Calculated properties

With G0W0 from r2SCAN (with r2SCAN's spin-orbit coupling added), we obtain for Mg5CdS6 in #12 a calculated lowest direct energy gap at the G0W0 level including spin–orbit interaction of 3.77 eV and a smallest vertical gap minus band gap by single-shot GW including spin-orbit effects of 0.03 eV.
With NEVPT2, we obtain for LiZnAsO4 in #82 a Co(II) ⁴T1(F) d–d band energy of 0.89 eV and a Co²⁺ ⁴T_1(P) band position of 2.51 eV.
With r2SCAN with the RPA's correction, we obtain for ZrMnGe in #129 a RPA-corrected mean E_vac for a set of vacancies of 2.43 eV.
Calculations on La3CS2 in #139 with r2SCAN+rVV10 yield a ΔH_f of -1.7 eV per atom.
Calculations on Ba8O(O2)7 in I4mm with r²SCAN yield a net spin moment of 0.0 Bohr magnetons per atom.
Calculations on CsHf2Zr2N5 in #164 with r2SCAN+rVV10 yield a ΔH_f of -1.7 eV per atom.
Calculations on the (11-22) Hf5Ge3 surface in #193 with r²SCAN yield a surface energy per unit area of 1.9 J/m².
With an estimate of Ce³⁺'s light (r2SCAN+U ΔSCF and a learned potential's force constants, scaled to measurement), we obtain for Ba2(BO3)Br in P-3m1 an est. Ce(III) 5d-to-4f transition energy in emission of 3.54 eV.
Calculations on Ca7MgCd2O10 in #8 with r²SCAN yield a calculated E_gap of 3.1 eV.
With r²SCAN, we obtain for Fe3Al2O2N in #119 a volumetric mass density of 4.92 g/cm3, an energy relative to the most stable decomposition products of 296 meV/atom, a cohesive energy E_c of 5.33 eV per atom and a DOS(E_F) of 0.28 per eV per atom.
With r²SCAN, we obtain for ScTaAl2 in P4/mmm a ΔH_f of -0.4 eV per atom.
With r²SCAN, we obtain for the (01-1) PtGa5Al3O14 surface in #1 a surface energy per unit area of 1.1 J/m².
With r²SCAN, we obtain for Ca2Ru3O8 in #160 a net spin moment of 0.0 Bohr magnetons per atom.
Calculations on HfPtSn in F-43m with r2SCAN+rVV10 yield a volume of 21 Å3/atom. Experiment gives it a volume of 20.94 Å³/atom (diffraction).
With r2SCAN+rVV10, we obtain for Bi4Ge3O12 in #220 a volume of 15 Å3/atom. Measurements on it find a volume of 15.22 Å³/atom (diffraction).
Calculations on In3PS3 in #31 with r2SCAN+rVV10 yield a shear elastic modulus of 15 GPa and an elastic modulus of 39 GPa.
With r²SCAN, we obtain for Be50C19N8 in #162 a net spin moment of 0.0 Bohr magnetons per atom.
With r2SCAN+rVV10, we obtain for PbGd4Se3 in #166 a bulk modulus B of 71 GPa.
With r2SCAN with the RPA's correction, we obtain for a neutral oxygen-site vacancy in ZnAl2O4 spinel in #227 a V_O formation energy (RPA-corrected) of 6.48 eV.
With r²SCAN, we obtain for Cu2ZnGeSe2S2 in #31 a volume of 20 Å3/atom.
Calculations on PbTiSnO6 in #2 with r2SCAN+rVV10 yield a shear elastic modulus of 77 GPa and an elastic modulus of 202 GPa.
With HSE06, we obtain for Be4GeS6 in #122 a calculated direct gap E_g^dir of 3.31 eV, a calculated fundamental gap including spin–orbit effects of 3.28 eV, a volumetric mass density of 2.81 g/cm3 and an energy relative to the most stable decomposition products of 42 meV/atom.
Calculations on the (131) YAu3 surface in #63 with r²SCAN yield a WF of 4.0 eV.
Calculations on ScZr2B6 in #166 with r²SCAN yield a volumetric mass density of 5.28 g/cm3, a cohesive energy E_c of 6.86 eV per atom and a DOS(E_F) of 0.177 per eV per atom.